Task: estimate the r²SCAN result for N2 Sc1 Ti1 (R-3m, #166).
Answer: formation energy per atom -2.04 eV per atom

Task: estimate the an independent-particle absorption spectrum (r²SCAN+D4, shifted to HSE06's gap) result for 2H-molybdenum ditelluride (P6$_{3}$/mmc, #194).
Answer: electronic contribution to the relative permittivity at the independent-particle level 14.84, static birefringence Δn (IPA) 0.811, long-wavelength refractive index (IPA) 3.85 and computed absorption onset relative to the band gap 0.18 eV
Measurements on it find an electronic permittivity of 20.3 (2H, in the basal plane, infrared reflectivity), a size of the birefringence of 1.54 (roughly, negative, for light of 1,550 nm, by spectroscopic ellipsometry, on exfoliated multilayer flakes) and a refractive index of 4.9 (2H, single crystal, in the basal plane, 77 K, long-wavelength limit, n-type).

Q: What does r²SCAN give for Ni2 Sb2 Tb1 (P4/nmm, #129)?
A: The D$_{calc}$ is 9.00 g/cc, the energy relative to the most stable decomposition products is 93 meV per atom and the DOS at the Fermi level is 0.39 per eV per atom.

Q: What does PBEsol give for Hf1 S1 Zr1 (P-6m2, #187)?
A: The formation energy per atom is -1.13 eV per atom.

Task: estimate the r²SCAN+rVV10 result for Cl6 Ge1 Mn1 Rb2 (Amm2, #38).
Answer: max. atomic moment 4.35 Bohr magnetons, magnetization 0.00 T and energy change from FM to the most stable non-FM ordering -43.8 meV per magnetic atom

Task: estimate the isotropic Eliashberg theory in PBEsol result for Ce1 Rh6 Si4 (P-6m2, #187).
Answer: superconducting T$_{c}$ within the isotropic approximation to Eliashberg theory 0.0 K

Q: What does the study of doping limits (r²SCAN, against HSE06's band edges) give for PbHfO3 (Ima2)?
A: The lowest Fermi level attainable by p-type doping, referenced to the VBM is 0.51 eV and the E$_{C}$ − E$_{F}$ at the n-type doping limit is 1.21 eV.

Q: What does r²SCAN give for C2 Fe1 Hf1 (Amm2, #38)?
A: The bulk modulus B is 238 GPa.

Task: estimate the r²SCAN+rVV10 result for K1 S2 Sb1 (C2/c, #15).
Answer: D$_{calc}$ 3.26 g/cc, energy relative to the most stable decomposition products -24 meV per atom and cohesive energy E$_{c}$ 3.34 eV per atom
When it is measured, the density is 3.26 g/cm³ (monoclinic, X-ray density).

Task: estimate the r²SCAN+rVV10 result for Br2 Pd1 Pt1 Se1 (Cm, #8).
Answer: formation energy per atom -0.36 eV per atom

Q: What does LDA give for Hf1 O6 Te2 (P3, #143)?
A: The computed smallest valence-to-conduction band separation at the same k-point is 3.61 eV.

Task: estimate the RPBE against the same mixture result for SrGeS2 (P21/m) (compare: mixture).
Answer: ΔE$_{RPBE}$ vs. competing-phase mixture -8 meV per atom

Q: What does PBEsol give for Ac1 Al2 Si2 (P-3m1, #164)?
A: The D$_{calc}$ is 4.99 g/cc and the DOS at the Fermi level is 0.36 per eV per atom.

Task: estimate the r²SCAN result for Al1 Be1 Co1 (P4/nmm, #129).
Answer: magnetization M 0.00 Bohr magnetons per atom

Task: estimate the r²SCAN+rVV10 result for Ba6 H2 I1 N3 (P-3m1, #164).
Answer: magnetization M 0.00 Bohr magnetons per atom

Task: estimate the r²SCAN result for Li2 Mg2 S3 (Imm2, #44).
Answer: V/N 20.1 Å³ per atom

Q: What does r²SCAN give for B2 Li1 Nb2 (P4/mbm, #127)?
A: The D$_{calc}$ is 6.20 g/cc, the energy relative to the most stable decomposition products is 248 meV per atom, the cohesive energy E$_{c}$ is 5.80 eV per atom and the DOS at the Fermi level is 0.41 per eV per atom.

Task: estimate the DD-r²SCANH with spin-orbit coupling result for K1 O10 Sn2 Ta3 (P4/mmm, #123).
Answer: difference between the lowest direct and fundamental band gaps (E$_{dir}$ − E$_{g}$) in DD-r2SCANH 1.22 eV

Q: What does r²SCAN give for HfZrB2 (R3m)?
A: The magnetization M is 0.00 Bohr magnetons per atom.

Task: estimate the PBEsol result for L12 yttrium trialuminide.
Answer: room-temperature resistivity 8.2 μΩ cm

Task: estimate the phonons alone in r²SCAN, at 300 K result for Li12 Sb3 Sn1 (Pm-3m, #221).
Answer: electron λ$_{mfp}$ (300 K, r2SCAN) 6.8 nm

Task: estimate the r²SCAN+rVV10 result for Bi1 O6 Pa1 Rb2 (Fm-3m, #225).
Answer: computed bandgap energy 2.04 eV

Q: What does r²SCAN give for B1 Be3 Cu1 S5 (C222$_{1}$, #20) (temperature: 300)?
A: The lattice thermal conductivity along the most conductive direction at 300 K (BTE, r2SCAN) is 21.12 W m-1 K-1, the average lattice thermal conductivity κ$_{L}$ at 300 K without isotope scattering (Boltzmann transport equation, r2SCAN) is 19.67 W m-1 K-1, the four-phonon (4ph) share of scattering among the phonons responsible for heat transport at 300 K from the Peierls–Boltzmann equation in r2SCAN is 5 % and the mean free path above which phonons carry half of the heat at 300 K (Boltzmann transport, r²SCAN) is 238.6 nm.

Q: What does r²SCAN give for Ca1 Cu2 Sr1 (P6$_{3}$mc, #186)?
A: The width of the photon-energy interval showing hyperbolic behaviour is 0.00 eV, the C* value in CIELAB colour space is 20, the lightness in CIE L*a*b* colour space is 86, the colour coordinate a* is -1, the CIELAB b* is 20 and the minimum plasma frequency over polarization directions is 4.15 eV.